{"formula": "Y3Cu2Au", "sg": "No. 164", "xc": "PET-OMAD-S (machine-learned potential)", "energy of formation [eV/atom]": -0.44}
{"formula": "TiTaNb2N4", "sg": "No. 99", "xc": "GGA-PBEsol", "volume [Å³/atom]": 10.2}
{"formula": "BeZnS2", "sg": "No. 156", "xc": "GGA-PBE", "elastic Debye temperature [K]": 461.4}
{"formula": "Cu", "sg": "Fm-3m", "xc": "GGA-PBEsol", "lattice constant a [Å]": 3.567, "density [g/cm³]": 9.298, "mean distance to the nearest neighbour [Å]": 2.522, "mean distance from Cu to its 12 nearest neighbours [Å]": 2.522, "measured": "a = 3.615 Å (polycrystal, electropolished, commercial-purity copper M1, X-ray diffraction), density = 8.93 g/cm³ (fcc)"}
{"formula": "merenskyite (palladium ditelluride)", "case": "+1.6% biaxial strain parallel to (0001)", "xc": "SevenNet-0 (machine-learned potential)", "volume [Å³/atom]": 25.8, "measured": "unstrained PdTe2 (P-3m1): volume = 23.90 Å³/atom (113 K, diffraction)"}
{"formula": "ceria (CeO2)", "sg": "Fm-3m", "case": "+2% biaxial strain in the (001) plane", "xc": "r2SCAN meta-GGA", "theoretical band gap [eV]": 2.00, "measured": "unstrained CeO2 (Fm-3m): optical gap = 3.25 eV (from O 2p to Ce 4f states, at an unstated temperature, by diffuse reflectance)"}
{"formula": "cubic titanium carbide", "case": "-0.8% biaxial strain parallel to (110)", "xc": "MEAM (force field)", "remark": "without LO-TO splitting", "top optical phonon [cm-1]": 704}
{"formula": "Al3AsSb2", "sg": "P3m1", "case": "+3% uniaxial strain along [0001], other dimensions held", "xc": "PET-OMAD-S (machine-learned potential)", "energy relative to the unstrained cell [meV/atom]": 7.921, "uniaxial stress, positive in tension [GPa]": 3.096}
{"formula": "GaP (gallium phosphide)", "xc": "PBEsol on HSE06 bands + spin-orbit coupling", "electron mobility at 300 K (mean over directions) [cm²/(V s)]": 277.9, "electron mobility at 300 K (in the strained plane, on average) [cm²/(V s)]": 277.9, "electron mobility at 300 K (normal to the strained plane) [cm²/(V s)]": 277.9, "hole mobility at 300 K (mean over directions) [cm²/(V s)]": 240.8, "hole mobility at 300 K (in the strained plane, on average) [cm²/(V s)]": 240.8, "hole mobility at 300 K (normal to the strained plane) [cm²/(V s)]": 240.8, "measured": "electron mobility = 150 cm²/(V s) (zincblende, 300 K, intrinsic), hole mobility = 150 cm²/(V s) (sphalerite, 293 K)"}
{"formula": "beta-tin", "xc": "r2SCAN meta-GGA", "volume [Å³/atom]": 27.6, "measured": "volume = 27.06 Å³/atom (298 K, diffraction)"}
{"formula": "W2Ge3", "sg": "No. 139", "xc": "LAK", "density of states within about 0.2 eV of the Fermi level [states/eV per atom]": 0.472}
{"formula": "L10 PdAu", "sg": "P4/mmm", "xc": "GGA-PBEsol", "remark": "doubtful", "density of states within about 0.2 eV of the Fermi level [states/eV per atom]": 0.656}
{"formula": "cubic potassium antimonide", "sg": "No. 225", "xc": "SevenNet-l3i5 (machine-learned potential)", "volume [Å³/atom]": 39.5, "measured": "volume = 38.29 Å³/atom (diffraction)"}
{"formula": "Si4GeC3", "sg": "No. 215", "xc": "PET-OMAD-S (machine-learned potential)", "energy of mixing from SiC and SiGe in the F-43m structure [meV/atom]": 367.8}
{"formula": "hexagonal Li3P", "sg": "P63/mmc", "xc": "GW (G₀W₀@PBEsol)", "theoretical smallest direct gap [eV]": 2.943}
{"formula": "cubic BaCl2", "sg": "Fm-3m", "xc": "GGA-PBEsol", "lowest optical phonon at the zone centre (negative if imaginary) [cm⁻¹]": 132.2, "mean lattice thermal conductivity at 300 K [W/(m K)]": 3.270, "mean lattice thermal conductivity at 300 K with a single isotope of each element [W/(m K)]": 3.304}
{"formula": "BN (boron nitride)", "sg": "No. 216", "case": "P = 4 GPa", "xc": "GGA-PBEsol", "volume [Å³/atom]": 5.8, "measured": "BN (F-43m) at ambient pressure: volume = 5.91 Å³/atom (diffraction)"}
{"formula": "Sr2ZnN2", "sg": "I4/mmm", "xc": "PET-OMAD-S (machine-learned potential)", "volume [Å³/atom]": 18.5, "measured": "volume = 19.24 Å³/atom (diffraction)"}
{"formula": "InGa2N3", "sg": "No. 119", "xc": "GGA-PBE", "volume [Å³/atom]": 13.1}
{"formula": "zinc-blende ZnS", "sg": "No. 216", "case": "+1.2% biaxial strain parallel to (001)", "xc": "GGA-PBEsol", "remark": "doubtful", "strain normal to the (001) plane [%]": -1.486}
{"formula": "Ti2CuAl", "sg": "No. 139", "xc": "GGA-PBEsol", "lattice constant a [Å]": 3.862, "lattice constant c [Å]": 7.873, "density [g/cm³]": 5.267, "mean distance to the nearest neighbour [Å]": 2.731}
{"formula": "Ca3Ga3Sn2GeH3", "sg": "No. 146", "xc": "PET-OMAD-S (machine-learned potential)", "transverse speed of sound in a polycrystal [km/s]": 2.379, "elastic Debye temperature [K]": 297.1}
{"formula": "NiAs-type SnCu", "sg": "No. 194", "case": "-1.2% biaxial strain parallel to (0001)", "xc": "r2SCAN meta-GGA", "density of states within about 0.2 eV of the Fermi level [states/eV per atom]": 0.300, "mean Fermi velocity [10⁵ m/s]": 11.64, "Drude plasma energy (mean over directions) [eV]": 8.257, "Drude plasma energy (in the basal plane) [eV]": 8.596, "Drude plasma energy (along c) [eV]": 7.535, "resistivity times mean free path, ρλ (mean over directions) [10⁻¹⁶ Ω m²]": 9.206}
{"formula": "NbP", "sg": "I41md", "xc": "GGA-PBEsol", "elastic constant C44 [GPa]": 113.9, "Poisson's ratio (Hill average)": 0.259, "longitudinal speed of sound in a polycrystal [km/s]": 7.368, "transverse speed of sound in a polycrystal [km/s]": 4.205, "elastic Debye temperature [K]": 557.6, "measured": "C44 = 109 GPa (tetragonal non-centrosymmetric, single crystal, 77 K, ultrasound pulse-echo)"}